- ScAsSe (Pnma), (001) facet, 9.0 Å film: PET-OMAD-S (machine-learned potential) surface energy 0.84 J m-2
- GaAl4N5 (I4/m): DFT (r2SCAN) (remark: doubtful) hole effective mass (harmonic mean over directions) 0.585 m₀
- RhNbSi (Pnma), Co(Rh) defect, 1 in 8: DFT (PBEsol) energy of substitution 0.50 eV
- Ge₃Si₂C (P3m1), (112̄0) facet, 3.7 Å film: r²SCAN+rVV10 (remark: doubtful: it includes the strain energy of another functional's geometry) surface energy 0.65 J m-2
- YFeF6 (Fm-3m): hybrid DFT (HSE06) maximum local spin moment 4.298 Bohr magnetons
- Fe₂NiSe₄ (C2/m): hybrid DFT (HSE06) (remark: doubtful) maximum local spin moment 3.273 Bohr magnetons
- In₃Pd₄Hf (I4/mmm), In(Pd)× defect, 32-atom cell: DFT (r2SCAN) near-Fermi-level density of states (DOS, window half-width ≈ 0.4 eV) 0.326 states/eV per atom
- RhFeSe₂ (P4̄m2), two-dimensional crystal, 2 layers: rVV10 cleavage energy 0.53 J m-2
- Hg5S2Te3 (I-4m2), (100) surface, 8.9 Å film: DFT (PBEsol) (remark: doubtful: the cells may differ in a second way, such as a distortion that only some of them made, so their differences needn't come from the stated change) ionization potential (IP) 4.99 eV
- Ga₂Au₈Sc (P1̄), (010) facet, 9.8 Å film: DFT (r2SCAN) calculated energy gap 0.00 eV
- CaSr₄Ba₇, thin film exposing the (101̄0) face, about 12 Å thick (on the ordered crystal's own axes): DFT (r2SCAN) calculated energy gap 0.00 eV
- ScMgSe₂ (P3̄m1), V(Se)× defect (next to 6 Mg), 36-atom cell, from the pure elements: PET-OMAD-S (machine-learned potential) formation energy E_f 3.86 eV
- SnRuCa (P4/nmm), (100) facet, 11.3 Å film: DFT (PBEsol) workfunction 3.63 eV
- Al₅Rh₆Ti (Cmmm): PET-MAD-S 1.6 (machine-learned potential) isotropic shear modulus μ (Hill approximation) 88.74 GPa, modulus of elasticity (Hill average) 228.8 GPa, Voigt-Reuss-Hill Poisson ratio ν_VRH 0.289, longitudinal acoustic velocity (polycrystalline average) 6.044 km/s, transverse acoustic velocity vT in polycrystalline form 3.292 km/s, elastic Debye temperature θD 458.9 K
- Mn₂NiO₄ (Imma), V(Ni)× defect, 28-atom cell, from the pure elements: hybrid DFT (HSE06) (remark: doubtful: it includes the strain energy of another functional's geometry) formation energy E_f 4.58 eV
- Zn₃BeS₄ (P4̄3m): GLLB-SC hole effective mass (harmonic mean over directions) 0.504 m₀
- Al₆C₃N₂ (R3̄m), Be(Al) defect (next to 1 N), 1 in 24: hybrid DFT (HSE06) (remark: doubtful: it includes the strain energy of another functional's geometry) energy of substitution 0.27 eV
- MgVO3 (Cmcm), (010) surface, 5.1 Å film: PBEsol+DMFT maximum PM-phase persistent d-shell moment 1.032 Bohr magnetons, maximum instantaneous local moment of a d shell 1.618 Bohr magnetons
- Mg2Ga2S5 (P-3m1), neutral H interstitial, 36-atom cell, from the pure elements: r²SCAN+D3(BJ) formation energy E_f 1.95 eV
- HgCd₄S₂Se₃ (R3m), (112̄0) facet, 6.4 Å film: DFT (PBEsol) ionization potential (IP) 5.62 eV
- CaCuZnAl (R3m), (11-20) surface, 6.4 Å film: hybrid DFT (HSE06) workfunction 3.95 eV
- TeO$_{3}$ (R$\bar{3}$c), Au dopant on a Te site, 12.5% Au: hybrid DFT (HSE06) calculated largest gap near EF 1.992 eV, calculated HOMO-LUMO energy gap ΔEHL 0.126 eV, total magnetic moment per cell 1 Bohr magnetons, maximum local spin moment 0.133 Bohr magnetons; vs experiment: undoped TeO3 (VF3-type rhombohedral (phase I, beta-TeO3), R-3c): band gap 3.25 eV (powder)
- SnCdNa₂O₄ (P2/m), Sn(Cd)× defect, 32-atom cell: DFT (LDA) calculated largest gap near EF 0.907 eV, calculated HOMO-LUMO energy gap ΔEHL 0.000 eV
- Y₃PSe₂ (P3̄m1), (112̄0) facet, 8.0 Å film: DFT (r2SCAN) near-Fermi-level density of states (DOS, window half-width ≈ 0.2 eV) 0.546 states/eV per atom
- Co3NiSi8 (P4/mmm), Bi substituting for Si (next to 2 Co and 2 Ni), 1 in 32: r²SCAN-L near-Fermi-level density of states (DOS, window half-width ≈ 0.4 eV) 0.274 states/eV per atom
- La₂O (P4/mmm), (110) facet, 10.2 Å film: hybrid DFT (HSE06) (remark: doubtful: it includes the strain energy of another functional's geometry) surface energy 0.63 J m-2
- La3Ru2Zn9 (C2/m), neutral O interstitial, 28-atom cell: HISS near-Fermi-level density of states (DOS, window half-width ≈ 0.4 eV) 0.441 states/eV per atom
- Sr3Al2Si2 (Immm), Sn substituting for Si, 5.56% Sn: DFT (r2SCAN) near-Fermi-level density of states (DOS, window half-width ≈ 0.4 eV) 0.285 states/eV per atom
- ordered In₀.₇₅Ga₀.₂₅Se (P6̄m2), P(Se) defect (site 1 of 4), 1 in 24: r²SCAN+D3(BJ) energy of substitution 1.49 eV
- Al₂Cu₂NiRhHf₂ (P4̄m2), V(Ni)× defect, 32-atom cell, from the pure elements: r²SCAN-L (remark: doubtful: it includes the strain energy of another functional's geometry) formation energy E_f 1.66 eV
- CoZrHfSi₂ (C2/m), (010) facet, 5.8 Å film: r²SCAN+rVV10 surface energy 2.84 J m-2
- WAs₂ (C2/m), N(As) defect (6-fold site), 1 in 24: DFT (PBEsol) near-Fermi-level density of states (DOS, window half-width ≈ 0.4 eV) 0.407 states/eV per atom